Calculated properties

Task: estimate the DFT-PBEsol result for tetragonal AgTiHf (I4mm) ((100) biaxial strain, ε = +1%).
Answer: N(E) within ~0.2 eV of E_F 0.524 states/eV per atom, average Fermi velocity 3.940 10⁵ m/s, strain energy per atom 2.051 meV atom⁻¹ and mean biaxial stress (tension positive) 2.001 GPa

Task: estimate the DFT (LDA) result for Sn3S4Se2 (Cm).
Answer: orientationally averaged effective hole mass (harmonic average) 1.083 m₀

Q: What does HSE06@PBE give for rhombohedral BiNaO₂ (R3̄m)?
A: The calculated E_g^dir is 2.819 eV.

Task: estimate the DFT-PBEsol result for BaPbZrSnO6 (Pmm2).
Answer: volume per atom 14 Å³ per atom

Task: estimate the DFT-PBEsol result for rhombohedral Al₂GaIn₂As₅ (R3m).
Answer: volume per atom 25 Å³ per atom

Q: What does DFT (LDA) give for pyrargyrite Ag3SbS3 (R3c) (+1.2% biaxial strain in the (0001) plane) (remark: doubtful: the gap is so narrow that the bands may be inverted)?
A: The orientationally averaged effective hole mass (harmonic average) is 0.405 m₀.

Q: What does DFT-PBEsol give for hexagonal MgAgBO₃ (P6₃/mmc)?
A: The lowest optical-branch frequency at the BZ center (negative for an imaginary mode) is -238.2 1/cm, the mean electronic dielectric constant ε_∞ is 4.085 and the directionally averaged long-wavelength refractive index is 2.021.

Q: What does DFT-PBE give for pre-perovskite PbTiO3 (I4/m) (+1.5% biaxial strain in the (001) plane)?
A: The calculated band gap E_g is 2.4 eV.

Task: estimate the GW (G0W0 from PBE) result for ScGa2Al3N6 (Cm).
Answer: calculated band gap E_g 4.4 eV

Q: What does DFT-PBE give for monoclinic HfSi₃O₈ (P2)?
A: The m_e* is 0.90 m₀.

Q: What does AM05 give for orthorhombic WVN₂ (Imm2)?
A: The volume per atom is 9 Å³ per atom.

In experiments on TlBr (Pm-3m), the formation enthalpy is -173.2 kJ/mol, or -0.8975 eV/atom (298.15 K).
Task: estimate the SCAN result for cubic TlBr (Pm3̄m) (remark: doubtful: it includes the strain energy of another functional's geometry).
Answer: ΔH_f -1.0 eV/atom

Task: estimate the DFT-PBEsol result for monoclinic ZnCdMg₂O₄ (C2/m) ((100) biaxial strain, ε = +2%).
Answer: lattice constant a 10.56 Å, b 6.329 Å, lattice parameter c 7.726 Å, ρ_calc 5.602 g cm⁻³, average nearest-neighbor distance 2.149 Å and shortest Mg–neighbor distance in the first coordination shell 2.166 Å

Task: estimate the DFT-PBE result for orthorhombic Re₂ZrHfSi₂ (Amm2).
Answer: lattice constant a 6.837 Å, b 12.09 Å, lattice parameter c 6.979 Å, ρ_calc 12.06 g cm⁻³ and average nearest-neighbor distance 2.592 Å

Task: estimate the DFT-PBEsol result for AlB2-type Al₂Th (uniaxial [0001] strain of +2.4%) (remark: without LO-TO splitting).
Answer: maximum zone-center phonon frequency (no LO-TO splitting) 404 1/cm

Task: estimate the DFT-PBE result for tetragonal InAuNiZr (P4mm).
Answer: ΔH_f -0.3 eV/atom

Q: What does RPBE give for hexagonal AlGaSc₂O₆ (P6̄m2) (4 GPa)?
A: The calculated E_g^dir is 3.871 eV.

Task: estimate the DFT-PBEsol result for InAl5Sb6 (C222) (+2.4% uniaxial strain along [100]).
Answer: calculated band gap E_g 1.0 eV

Task: estimate the DFT-PBEsol result for monoclinic Ge₄S₂SeTe (Cm).
Answer: lattice constant a 13.48 Å, b 3.915 Å, lattice parameter c 6.709 Å, ρ_calc 5.322 g cm⁻³, average nearest-neighbor distance 2.572 Å and cell angle beta (conventional cell) 98.46 deg

Q: What does DFT-PBEsol give for C40 NbSi2 (P6422) (+3% uniaxial strain along [1-100], other dimensions held)?
A: The N(E) within ~0.2 eV of E_F is 0.382 states/eV per atom, the strain energy per atom is 13.98 meV atom⁻¹ and the uniaxial stress (+ tensile, − compressive) is 10.01 GPa.

Q: What does rigid-ion Morse (force field) give for orthorhombic ScGdO₃ (uniaxial [100] strain of +3%)?
A: The strain energy per atom is 8.298 meV atom⁻¹ and the uniaxial stress (+ tensile, − compressive) is 6.948 GPa.

Measurements on SrF2 (Fm-3m) find an electronic permittivity of 2.07 (on a single crystal).
Task: estimate the DFT-PBE result for cubic SrF₂ ((110) biaxial strain, ε = +1%).
Answer: lowest optical-branch frequency at the BZ center (negative for an imaginary mode) 182.2 1/cm and mean electronic dielectric constant ε_∞ 2.207

Q: What does MACE-MPA-0 (machine-learned potential) give for tetragonal Li₆O₂ClBr (P4/mmm)?
A: The polycrystalline shear modulus in the Voigt-Reuss-Hill approximation is 39.82 GPa, the polycrystalline Young's modulus (Hill) is 96.99 GPa, the C11 is 99.30 GPa, the C12 is 37.42 GPa, the C13 is 36.25 GPa and the C33 is 97.62 GPa.

Task: estimate the PET-OMAD-S (machine-learned potential) result for high-temperature tetragonal NbPO₅ (under +4.5% shear between [001] and [100]).
Answer: strain energy per atom 2.959 meV atom⁻¹ and shear stress 1.738 GPa

Task: estimate the HSEsol result for rhombohedral MoTiNa₂O₆ (R3) ((0001) biaxial strain, ε = -3%).
Answer: calculated E_g^dir 3.381 eV

When SrH2 (Pnma) is measured, the volume is 14.93 Å³/atom (293 K, diffraction).
Task: estimate the DFT-PBE result for cubic SrH₂ (Fm3̄m).
Answer: volume per atom 17 Å³ per atom

Q: What does DFT-PBEsol give for monoclinic SiSn (Cm) (uniaxial [010] strain of -3%)?
A: The volume per atom is 26 Å³ per atom.

Task: estimate the optB88-vdW result for monoclinic Pb₄S₂SeTe (P2/m) ((001) biaxial strain, ε = -0.5%).
Answer: calculated E_g^dir 0.437 eV

Q: What does SCAN give for monoclinic Sn₃Sr₂BaO₆ (C2)?
A: The calculated band gap E_g is 0.4 eV.

Q: What does PBE+U give for ScNb2Ni2O9 (Cmc21)?
A: The volume per atom is 13 Å³ per atom.

Q: What does RPBE give for Ca2TiSiO6 (P4/mmm) (remark: doubtful: it includes the strain energy of another functional's geometry)?
A: The ΔH_f is -2.7 eV/atom.

As measured, NiP2 (C2/c) has a = 6.374, b = 5.616, c = 5.629 Å (single crystal, 100 K, single-crystal X-ray diffraction, on the paper's own axes) and a density of 4.576 g/cm³ (x-ray).
Task: estimate the DFT-PBEsol result for monoclinic NiP₂ (C2/c).
Answer: lattice constant a 6.313 Å, b 5.568 Å, lattice parameter c 5.579 Å, ρ_calc 4.705 g cm⁻³, average nearest-neighbor distance 2.179 Å and cell angle beta (conventional cell) 119.7 deg